compound  space group  case  theory  remark  result  lab value
O3SZn4  #121  -  HSE  -  atomic volume 13.7 Å³/atom  -
Fe4Pd  #12  -  SevenNet-l3i5 (machine-learned potential)  without LO-TO splitting  maximum zone-center phonon frequency (no LO-TO splitting) 289 1/cm  -
AlBi3Ga3P  #25  -  GGA-PBEsol  -  mean density of states in a window of roughly ±0.2 eV centred on EF 0.081 states/eV per atom; Hill-averaged shear modulus GH 24.08 GPa; Young's modulus E in the Hill approximation 62.15 GPa; VRH Poisson's ratio 0.291; speed of sound (longitudinal, polycrystalline) 3.537 km/s; polycrystalline transverse sound velocity 1.922 km/s  -
Y4SbTe3S  Cm  on the lattice of Sc4SbTe3S  GGA-PBEsol  -  calculated energy band gap 0.00 eV  -
Co4Hf5Mo  #123  shear strain of +4.5% between the [100] and [001] directions  PBEsol+SOC  -  net spin moment 0.18 μB/atom  -
Cl5Sb  #194  -  rev-vdW-DF2  doubtful  directionally averaged hole effective mass (harmonic mean) 3.849 mₑ  -
Sr4SiGe3  Cm  -  DFT-LDA  doubtful: it includes the strain energy of another functional's geometry  ΔHf -0.64 eV/atom  -
HfSe6Ti2  #162  P-31m atomic arrangement with 33% mixed pairs  rev-vdW-DF2  -  mean density of states in a window of roughly ±0.4 eV centred on EF 0.351 states/eV per atom; total energy with respect to the P-31m configuration with 67% unlike-atom pairs 1.570 meV per atom  -
Co7Mo2Nb4  #160  -  GGA-PBEsol  -  calculated energy band gap 0.00 eV  -
OTi6  #163  ε_biax = +1.2% in the (10-10) plane  GFN1-xTB (tight binding)  -  strain energy 3.992 meV per atom; mean in-plane stress (negative in compression) 2.900 GPa  -
AgCaCoSi2  #119  -  SevenNet-0 (machine-learned potential)  without LO-TO splitting  maximum zone-center phonon frequency (no LO-TO splitting) 380 1/cm  -
YBO2Se  Cmc21  +1.2% uniaxial strain along [010]  AM05  -  atomic volume 19.4 Å³/atom  -
Ni7Zr2  #12  -  MACE-MPA-0 (machine-learned potential)  -  atomic volume 13.1 Å³/atom  volume 12.76 Å³/atom (diffraction)
monoclinic BiO3Sr  -  -  PET-OMat-S (machine-learned potential)  -  atomic volume 16.0 Å³/atom  volume 15.38 Å³/atom (diffraction)
Pt2Se5Te3W2  #156  -  r2SCAN+rVV10  -  ΔHf -0.20 eV/atom  -
Br3Se  #8  in the unit cell of TeBr3  PBEsol+D3  -  calculated minimum direct energy gap 1.456 eV  -